Calculated properties

Task: estimate the DFT-r2SCAN result for RbO3Br (11-20) (space group R3m) (9.2 Å thick film).
Answer: EA 2.2 eV

Task: estimate the DFT-PBEsol result for Y2Ni2BiSb (11-20) (space group R3m) (6.7 Å thick film).
Answer: average distance from each atom to its closest neighbor 2.642 Å, vertical distance between the film's topmost and bottommost nuclei 4.929 Å and shortest interatomic distance 2.562 Å

Q: What does PET-OMat-S (machine-learned potential) give for the Pb_Al defect (site 3 of 3) in GaAl3As4 (space group R3m) (1 out of 12)?
A: The substitutional energy is 1.8 eV.

Q: What does DFT (LDA) give for the neutral V_Ge defect (6-fold site) in γ-germanium(IV) nitride (in the germanium-rich limit, using a cell of 28 atoms) (remark: doubtful: it includes the strain energy of another functional's geometry)?
A: The defect formation energy is 7.9 eV.

Task: estimate the HSE06@PBE result for a sheet of alpha-GeSe (space group Pnma) (1 layer).
Answer: calculated band gap Eg 1.5 eV
Measurements on GeSe (Pnma) find a band gap of 1.26 eV (nanostructure, 4 layers, diffuse reflectance).

Task: estimate the DFT-r2SCAN result for a (010)-oriented film of NiTi (around 10 Å in thickness).
Answer: D(E) averaged from about 0.2 eV below to about 0.2 eV above EF 0.891 states/eV per atom

Task: estimate the DFT-PBE result for Co2GaAl (space group P4/mmm).
Answer: V/N 12 A^3/atom

Q: What does DFT-PBEsol give for the neutral Rh_Ir defect (site 2 of 2) in RhIr3O8 (space group Cmmm) (24 atoms/cell)?
A: The D(E) averaged from about 0.4 eV below to about 0.4 eV above EF is 0.473 states/eV per atom.

Task: estimate the DFT (LDA) result for NiCuAl (1 1 0) (space group Imm2) (10.5 Å thick film).
Answer: workfunction 5.0 eV

Q: What does MACE-MPA-0+D3(BJ) (machine-learned potential) give for an ultrathin sheet of In8Te2Se5S (space group Pm) (layer number N = 1)?
A: The cleaving energy is 0.3 J m⁻².

Task: estimate the DFT (LDA) result for an ultrathin sheet of WMoO6 (space group Pm) (2-layer) (remark: doubtful).
Answer: EA 7.3 eV

Q: What does DFT-r2SCAN give for ZnSnBi2 (11-20) (space group R3m) (4.6 Å thick film)?
A: The EA is 4.1 eV.

Task: estimate the PBE+D3(BJ) result for an ultrathin sheet of Ga2TeSe (space group P63mc) (2-layer).
Answer: cleaving energy 0.3 J m⁻²

Task: estimate the LAK result for an ultrathin sheet of 2H-cadmium(II) iodide (space group P-3m1) (2-layer).
Answer: ionization energy 6.6 eV

Task: estimate the PW91 result for the I_Te defect (next to 3 Be and 1 Cd) in BeCd2Te3 (space group P3m1) (1 out of 12) (remark: doubtful: the moment doesn't fit the electron count, so bands are partly filled on this k-mesh).
Answer: calculated maximum bandgap in the neighbourhood of the Fermi energy 0.223 eV and calculated E_gap (HOMO-LUMO) 0.000 eV

Q: What does DFT (LDA) give for W2S3Se (space group Pm)?
A: The hole conductivity effective mass (directional harmonic mean) is 0.668 mₑ.

Q: What does DFT-PBE give for Nb2S5 (space group C2)?
A: The V/N is 27 A^3/atom.

Q: What does LDA+SOC give for a (11-20) film of AlCu (about 10 Å thick)?
A: The calculated band gap Eg is 0.0 eV.

Q: What does DFT-PBEsol give for Ta2Nb3WC6 (1 0 0) (space group C2/m) (9.4 Å thick film)?
A: The calculated band gap Eg is 0.0 eV.

Task: estimate the DFT-r2SCAN result for Al6NP2As3 (space group Cm).
Answer: ρ 3.273 g/cm^3, average distance from each atom to its closest neighbor 2.234 Å, unit cell dimension a 14.13 Å, b-axis length 3.815 Å, length of lattice vector c 9.051 Å and angle β between the conventional lattice vectors a and c 105.8 deg

Task: estimate the DFT-r2SCAN result for the In_Cd defect in CdHgSeTe (space group P3m1) (1 out of 9).
Answer: substitutional energy 0.2 eV

Q: What does rVV10 give for an ultrathin sheet of SnCuO2 (space group P4mm) (3-layer)?
A: The average distance from each atom to its closest neighbor is 2.042 Å, the thickness t measured between outermost atomic centres is 10.32 Å and the mean interlayer spacing ⟨d⟩ is 4.374 Å.

Q: What does DFT-r2SCAN give for the (001) surface of Ag (space group Fm-3m) (8.2 Å film)?
A: The workfunction is 4.1 eV.
In the lab, it shows a work function of 4.64 eV (fcc, single crystal, (001) face).

Q: What does r²SCAN+rVV10 give for an ultrathin sheet of alpha-titanium(III) chloride (layer number N = 1)?
A: The net magnetization is 0.2 μB per atom.